First-principles data

hexagonal ordered Ta0.5Nb0.5Co2 in P-6m2, -1% biaxial strain in the (0001) plane / DFT-PBEsol (remark: doubtful) / net magnetic moment 0.0 μB per atom
tetragonal ordered Cd0.5Zn0.5S in P-4m2, +2% uniaxial strain along [110], other dimensions held / DFT-PBE / mean electron effective mass 0.15 electron masses
monoclinic Ir2Co3Si10 in C2/m / DFT-PBEsol / mean distance from the Ir site to its 8 nearest neighbours 2.447 Å
rhombohedral TaLaBa2O6 in R-3, -2% biaxial strain in the (0001) plane / DFT-PBEsol / energy relative to the unstrained cell 8.974 meV/atom / mean in-plane stress, positive in tension -4.268 GPa
monoclinic Ga5InN6 in Cm / DFT-PBEsol / formation energy -0.5 eV per atom
rhombohedral NbZrCSi in R3m / SevenNet-l3i5 (machine-learned potential) / volume 15 Å³ per atom
tetragonal AgInO in P4/mmm / MACE-MPA-0 (machine-learned potential) / lowest optical phonon at the zone centre (negative if imaginary) -153.1 cm⁻¹
orthorhombic ordered Ta0.25Nb0.75S2 in Cmmm / DFT-PBEsol / volume 20 Å³ per atom
tetragonal ordered SrHf0.5Ti0.5O3 in P4/mcc / rSCAN (remark: doubtful) / mean electron effective mass 0.90 electron masses
L12 Ni3Fe / DFT (LDA) / net magnetic moment 1.2 μB per atom [expt.: saturation moment per atom = 1.183 μB (magnetic induction)]
W4S5Se3 in P3m1 / PBE+D3(BJ) / volume 18 Å³ per atom
orthorhombic ordered WGe0.5Si1.5 in Cmmm, -2% uniaxial strain along [100] / DFT-PBEsol / volume 14 Å³ per atom
MnP-type NiSi in Pnma, -2.4% biaxial strain in the (010) plane / DFT-PBEsol / volume 12 Å³ per atom [expt.: unstrained NiSi (Pnma): volume = 12.15 Å³/atom (diffraction)]
TiGe2O6 in C222 / DFT-PBEsol / formation energy -2.1 eV per atom
orthorhombic barium hydride in Pnma / HSE06@PBE / calculated band gap 3.6 eV
orthorhombic GaNi2As in Pmc2_1, +2% biaxial strain in the (001) plane / DFT-PBEsol / density of states within about 0.2 eV of the Fermi level 0.383 states/eV per atom / energy relative to the unstrained cell 4.554 meV/atom / mean in-plane stress, positive in tension 2.643 GPa